Calculated properties

We ran DFT (LDA) on an As atom occupying a S lattice site (AsS) (5-fold site) in Ba₆ZrS₈ in #225 (substituted fraction x = 1/16) and found that its total spin moment ms of the cell is 1.002 μ_B and its largest on-site spin moment is 0.293 μ_B. We ran DFT (r2SCAN) on an ordered Mg₀.₂₅Cd₀.₇₅S₀.₂₅Se₀.₇₅(010) slab in #8 (6.4 Å thick film) and found that its electron affinity (EA) is 3.71 eV. We ran DFT (r2SCAN) on a neutral Ag vacancy (16-fold site) in Pd7Ag6 in R-3m (52-atom cell) and found that its mean outward NN displacement Δr around the defect is -0.013 angstrom and its maximum host-atom displacement Δr_max is 0.191 angstrom. When a La₅PtZn₄(101) slab in #123 (14.5 Å thick film) is calculated with optB88-vdW, the WF is 3.23 eV. We ran DFT (r2SCAN) on a Ti atom occupying a Ga lattice site (TiGa) (site 1 of 2) in hexagonal Ga₂S₃ in #169 (substituted fraction x = 1/12) and found that its total spin moment ms of the cell is 1 μ_B and its largest on-site spin moment is 0.800 μ_B. We ran MACE-MPA-0 (machine-learned potential) on Pb₂HgO₂Cl₂ in #12 and found that its bulk elastic modulus is 34 GPa. We ran DFT (PBEsol) on a neutral La vacancy (VLa) (next to 3 Pd and 4 Zn) in La₂PdZn in #11 (calculated in a cell of 32 atoms) and found that its density of states N(E) averaged over approximately EF ± 0.4 eV is 0.978 states/eV per atom. We ran mBEEF on a neutral Ga-on-Mo antisite (site 3 of 3) in TiMo3Ga2C2 in P3m1 (32-atom cell, from the pure elements) (remark: doubtful: it includes the strain energy of another functional's geometry) and found that its defect formation energy is 2.30 eV. When a film, in (110) orientation, of Cr₃Pd₂ (roughly 8 angstroms thick) is calculated with optPBE-vdW, the WF is 4.98 eV. We ran DFT (PBEsol) on a neutral B vacancy (VB) (site 1 of 2) in ordered In₀.₅Al₁.₅BP₃ in #156 (calculated in a cell of 36 atoms) (remark: doubtful: the moment doesn't fit the electron count, so bands are partly filled on this k-mesh) and found that its total spin moment ms of the cell is 0.622 μ_B and its largest on-site spin moment is 0.128 μ_B. We ran HISS on ScCd₃InO₆ in #160 and found that its calculated maximum bandgap in the neighbourhood of the Fermi energy is 2.575 eV and its calculated occupied-unoccupied gap is 2.575 eV. We ran DFT (r2SCAN) on V₅Se₄ in #87 and found that its E_f is -0.73 eV atom⁻¹. When Al substituting for Si (10-fold site) in Y5Si3 in Fmmm (1 in 12) is calculated with DFT (r2SCAN) (remark: doubtful: the cells may differ in a second way, such as a distortion that only some of them made, so their differences needn't come from the stated change), the mean dopant-site bond length (CN = 10) is 3.235 angstrom. When a neutral native O interstitial (Oᵢ) in antiferrodistortive SrTiO₃ (calculated in a cell of 40 atoms) is calculated with DD-r2SCANH, the calculated maximum bandgap in the neighbourhood of the Fermi energy is 3.868 eV and the calculated occupied-unoccupied gap is 3.868 eV. Measurements on undoped SrTiO3 (perovskite, I4/mcm) find a band gap of 3.26 eV (single crystal, 3 K, optical absorption). When a Ge atom occupying a Te lattice site (GeTe) in ZnTe in #181 (substituted fraction x = 1/12) is calculated with DFT (PBEsol), the unit-cell edge length a is 4.267 angstrom, the lattice parameter c is 9.390 angstrom, the mean dopant-site bond length (CN = 4) is 2.458 angstrom and the ΔV_atom/V_atom is -1.810 %. We ran DFT (r2SCAN) on B4PAs2Sb in Pmm2 and found that its unit-cell edge length a is 3.415 angstrom, its lattice constant b is 3.417 angstrom and its lattice parameter c is 9.717 angstrom.